DFT results

crystal; symmetry; functional; remark; result; lab value
C₆H₁₂N₁₀O₃; P1̄, No. 2; HSE06; -; "calculated least direct gap 5.41 eV; calculated band gap with spin-orbit coupling 5.41 eV"; -
Zn₂Te₃O₈; C2/c, No. 15; GW (G0W0 from r2SCAN); -; "calculated least direct gap 5.41 eV; quasiparticle weight at valence top 0.77; quasiparticle weight at conduction bottom 0.82; calculated band gap with spin-orbit coupling 5.39 eV; calculated least direct gap with spin-orbit coupling 5.39 eV"; band gap 3.75 eV (single crystal, optical absorption)
BaAmO₃ (barium americium oxide); C2/c, No. 15; r2SCAN; -; "calculated least direct gap 0.86 eV; calculated band gap with spin-orbit coupling 0.74 eV"; -
Cs₂H₂TeSe; Pm, No. 6; HSE06; -; "calculated least direct gap 3.46 eV; calculated band gap with spin-orbit coupling 3.18 eV; calculated least direct gap with spin-orbit coupling 3.22 eV"; -
K₃Sm₂YSe₆ (potassium samarium yttrium selenide); C2/m, No. 12; HSE06; 4f levels left out; calculated least direct gap 3.16 eV; -
Hf2ON2; I4/mmm; GW (G0W0 from r2SCAN); -; "calculated least direct gap 3.75 eV; quasiparticle weight at valence top 0.77; quasiparticle weight at conduction bottom 0.81; calculated band gap with spin-orbit coupling 3.39 eV; calculated least direct gap with spin-orbit coupling 3.67 eV"; -
IrTeSe2; P1; HSE06; -; "calculated least direct gap 1.32 eV; calculated band gap with spin-orbit coupling 0.35 eV; calculated least direct gap with spin-orbit coupling 1.24 eV"; -
BaSrGa4O8; Imm2; GW (G0W0 from r2SCAN); -; "calculated least direct gap 5.86 eV; quasiparticle weight at valence top 0.78; quasiparticle weight at conduction bottom 0.85; calculated band gap with spin-orbit coupling 5.86 eV; calculated least direct gap with spin-orbit coupling 5.86 eV"; -
KSe₂Br₄; P1, No. 1; HSE06; -; "calculated least direct gap 2.65 eV; calculated band gap with spin-orbit coupling 2.55 eV"; -
Sr₄GeBr₄; C2/m, No. 12; r2SCAN+rVV10; -; calculated least direct gap 0.65 eV; -
C₆H₄ClN₃; Fdd2, No. 43; r2SCAN+rVV10; -; calculated least direct gap 3.36 eV; -
Rb₅PdAuO₂ (rubidium palladium gold oxide); P4/mmm, No. 123; HSE06; -; "calculated least direct gap 0.75 eV; calculated band gap with spin-orbit coupling 0.56 eV; calculated least direct gap with spin-orbit coupling 0.66 eV"; -
ScPTe; Pnma, No. 62; HSE06; -; "calculated least direct gap 0.10 eV; calculated band gap with spin-orbit coupling 0.08 eV; calculated least direct gap with spin-orbit coupling 0.08 eV"; -
Y₂H₂IBr₃; P3m1, No. 156; r2SCAN+rVV10; -; "calculated least direct gap 3.59 eV; calculated band gap with spin-orbit coupling 3.21 eV"; -
KPtF₆ (potassium platinum fluoride); R3̄, No. 148; HSE06; -; calculated least direct gap 1.34 eV; -
PaRbTe₂Cl; P2₁/m, No. 11; HSE06; -; calculated least direct gap 2.33 eV; -
AgIrS₂ (silver iridium sulfide); P6₃/mmc, No. 194; HSE06; -; "calculated least direct gap 2.12 eV; calculated band gap with spin-orbit coupling 1.84 eV; calculated least direct gap with spin-orbit coupling 2.08 eV"; -
K₂AcPuO₆ (potassium actinium plutonium oxide); P2₁/c, No. 14; HSE06; -; calculated least direct gap 3.22 eV; -
Cs₂Mn₃Cl₈ (cesium manganese chloride); C2/m, No. 12; HSE06; -; calculated least direct gap 4.96 eV; -
BaCdIn₂Cl₆ (barium cadmium indium chloride); R3̄, No. 148; HSE06; -; "calculated least direct gap 4.06 eV; calculated band gap with spin-orbit coupling 3.86 eV"; -
LiBH₃; C2/m, No. 12; HSE06; -; "calculated least direct gap 6.54 eV; calculated band gap with spin-orbit coupling 6.23 eV"; -
K₂MgFeCl₆ (potassium magnesium iron chloride); C2/m, No. 12; r2SCAN+U; -; calculated least direct gap 3.36 eV; -
Nd3SbO7; Cmcm; HSE06; 4f levels left out; "calculated least direct gap 4.89 eV; calculated band gap with spin-orbit coupling 4.62 eV; calculated least direct gap with spin-orbit coupling 4.87 eV"; -
Ba₂HfZrS₆ (barium hafnium zirconium sulfide); Fm3̄m, No. 225; HSE06; -; "calculated least direct gap 1.31 eV; calculated band gap with spin-orbit coupling 1.26 eV; calculated least direct gap with spin-orbit coupling 1.26 eV"; -
cubic double perovskite NbYBa₂O₆; -; GW (G0W0 from r2SCAN); -; "calculated least direct gap 4.95 eV; quasiparticle weight at valence top 0.76; quasiparticle weight at conduction bottom 0.81; calculated band gap with spin-orbit coupling 4.92 eV; calculated least direct gap with spin-orbit coupling 4.92 eV"; band gap 3.8 eV (powder, diffuse reflectance)
SrNp2F11; Ibam; HSE06; -; calculated least direct gap 0.36 eV; -
PaHTeBr; R3m; HSE06; -; calculated least direct gap 1.97 eV; -
CaMgCrO4F; C2/c; r2SCAN+U; -; calculated least direct gap 0.81 eV; -
RbTbS₂ (rubidium terbium sulfide); R3̄m, No. 166; HSE06; 4f levels left out; calculated least direct gap 3.87 eV; -
LaMg₃Sb₃ (lanthanum magnesium antimonide); R3̄, No. 148; r2SCAN+rVV10; -; "calculated least direct gap 1.56 eV; calculated band gap with spin-orbit coupling 0.89 eV"; -
Gd₃Cu₃Sb₄ (gadolinium copper antimonide); I4̄3d, No. 220; HSE06; -; "calculated least direct gap 0.52 eV; calculated band gap with spin-orbit coupling 0.38 eV"; -
La₃BiSe₆ (lanthanum bismuth selenide); Cmc2₁, No. 36; HSE06; -; "calculated least direct gap 2.04 eV; calculated band gap with spin-orbit coupling 1.70 eV; calculated least direct gap with spin-orbit coupling 1.72 eV"; -